With r2SCAN, we obtain for Hf26Nb2Mo4C19N13 (P4/mmm) a volume of 11.9 Å³/atom.
With r2SCAN+rVV10, we obtain for SrIrSb (Pnma) a volume of 23.1 Å³/atom.
Calculations on HgMoTe₂ (P6₃/mmc) with r2SCAN+rVV10 yield a volume of 26.9 Å³/atom.
With r2SCAN, we obtain for Li₆OTe₂ (Fm3̄m) a volume of 17.6 Å³/atom.
Calculations on CoS2 (P42/nmc) with r2SCAN+rVV10 yield a volume of 19.2 Å³/atom. Experiment gives CoS2 (Pa-3) a volume of 14.16 Å³/atom (295 K, diffraction).
Calculations on Pt5SiSb (P4/mmm) with r2SCAN yield a volume of 16.1 Å³/atom.
With r2SCAN, we obtain for Pd₇S₂ (P4̄m2) (treated as non-magnetic) a volume of 16.4 Å³/atom.
With HSE06, we obtain for YbBe₁₁Se₁₂ (P3̄1m) a volume of 16.0 Å³/atom.
Calculations on MgBe₁₉S₂₀ (Cc) with r2SCAN yield a volume of 15.6 Å³/atom.
With r2SCAN, we obtain for TiNb₂WSe₂ (C2/m) a volume of 18.0 Å³/atom.
Calculations on NiCr₂Si₂O₈ (P2₁/c) with r2SCAN+U yield a volume of 10.4 Å³/atom.
Calculations on AgAl₂F₇ (P1̄) with r2SCAN yield a volume of 12.5 Å³/atom.
Calculations on SrZn3Al2 (Cmmm) with r2SCAN yield a volume of 18.9 Å³/atom.
Calculations on tin(IV) selenide (I4̄2d) with r2SCAN+rVV10 yield a volume of 30.7 Å³/atom. In experiments on SnSe2 (P-3m1), the volume is 25.64 Å³/atom (diffraction).
With r2SCAN, we obtain for Al₂SiO₂N₂ (P4₁22) a volume of 8.8 Å³/atom.
Calculations on SrBe₂SiO₅ (P31c) with r2SCAN yield a volume of 9.7 Å³/atom.